r²SCAN+rVV10 run on cubic BaGe2Se5 [Fd-3m] finished: mean atomic volume = 29.9 Å³/atom
r²SCAN+rVV10 run on rhombohedral CsPbF3 (cesium lead trifluoride) [R3c] finished: mean atomic volume = 21.4 Å³/atom; vs experiment: volume = 21.84 Å³/atom (diffraction)
r2SCAN run on cubic Ga2RhTc [Fm-3m] finished: mean atomic volume = 13.8 Å³/atom
HSE06+D3 run on monoclinic TeSeO4 [P2_1] finished: mean atomic volume = 14.0 Å³/atom; vs experiment: TeSeO4 (P1): volume = 15.14 Å³/atom (diffraction)
r2SCAN run on monoclinic AuNaAs2I8 [C2] finished: mean atomic volume = 40.0 Å³/atom
r2SCAN run on triclinic SnS (tin(II) sulfide) [P1] finished: mean atomic volume = 26.4 Å³/atom; vs experiment: SnS (Pnma): volume = 24.19 Å³/atom (diffraction)
r²SCAN+rVV10 run on alphaII-vanadium oxyphosphate finished: mean atomic volume = 11.3 Å³/atom; vs experiment: VO(PO4) (Pnma): volume = 11.87 Å³/atom (diffraction)
PBEsol run on tetragonal Pd2SrH2 [I-4m2] finished: mean atomic volume = 13.4 Å³/atom
r2SCAN run on orthorhombic TaIO5 [Pma2] finished: mean atomic volume = 14.4 Å³/atom
r2SCAN run on KMg2F5 [P-62m] finished: mean atomic volume = 13.9 Å³/atom
LDA run on K2ZnSiO4 [I-4] finished: mean atomic volume = 13.6 Å³/atom
r2SCAN run on rhombohedral In2Pd3S2 [R-3m] finished: mean atomic volume = 19.0 Å³/atom
r2SCAN run on orthorhombic Cs2CN2HCl [Pnma] finished: mean atomic volume = 24.0 Å³/atom
r2SCAN run on orthorhombic AlBaH5 [Pna2_1] finished: mean atomic volume = 11.7 Å³/atom
r2SCAN run on InTiO3 [P-31m] finished: mean atomic volume = 15.6 Å³/atom
r2SCAN run on tetragonal ZrNiN [P4/nmm] finished: mean atomic volume = 11.9 Å³/atom
r2SCAN run on tetragonal PbBiO2Br (lead bismuth oxybromide) [P4mm] finished: mean atomic volume = 24.8 Å³/atom
r2SCAN run on cubic ZnBa2TeO6 [Fm-3m] finished: mean atomic volume = 13.5 Å³/atom
HSE06 run on β-gallium(II) sulfide finished: mean atomic volume = 24.2 Å³/atom; vs experiment: volume = 21.57 Å³/atom (diffraction)
r2SCAN run on trigonal Ca3Sb5AsO18 [P321] finished: mean atomic volume = 12.3 Å³/atom
r2SCAN run on trigonal Zn2Ni6Sr3Ge [P-3m1] finished: mean atomic volume = 19.2 Å³/atom
r²SCAN+rVV10 run on hexagonal Zn2Ba [P6/mmm] finished: mean atomic volume = 27.6 Å³/atom
r2SCAN run on tetragonal Sn2Ir [I4/mcm] finished: mean atomic volume = 19.8 Å³/atom; vs experiment: Sn2Ir (Fm-3m): volume = 21.22 Å³/atom (diffraction)
r2SCAN run on tetragonal YLiH2O [P4/mbm] finished: mean atomic volume = 9.1 Å³/atom
r2SCAN run on CaSn [P4/mmm] finished: mean atomic volume = 27.7 Å³/atom
r²SCAN+rVV10 run on cubic InTlCl2 [Fm-3m] finished: mean atomic volume = 27.1 Å³/atom
r2SCAN run on Sr7ClF13 [P3] finished: mean atomic volume = 15.8 Å³/atom
r2SCAN run on CrB-type PtHf finished: mean atomic volume = 18.7 Å³/atom; vs experiment: PtHf (Pm-3m): volume = 16.85 Å³/atom (diffraction)
r²SCAN+rVV10 run on rhombohedral CuLuO2 [R-3m] finished: mean atomic volume = 14.3 Å³/atom
r2SCAN run on tetragonal Tl3Tm [P4/mmm] finished: mean atomic volume = 27.3 Å³/atom; vs experiment: Tl3Tm (Pm-3m): volume = 25.22 Å³/atom (diffraction)
r²SCAN+rVV10 run on monoclinic LiSbS2 [Cc] finished: mean atomic volume = 21.1 Å³/atom
r2SCAN run on orthorhombic Ba2SiSe3F2 [Pnma] finished: mean atomic volume = 24.4 Å³/atom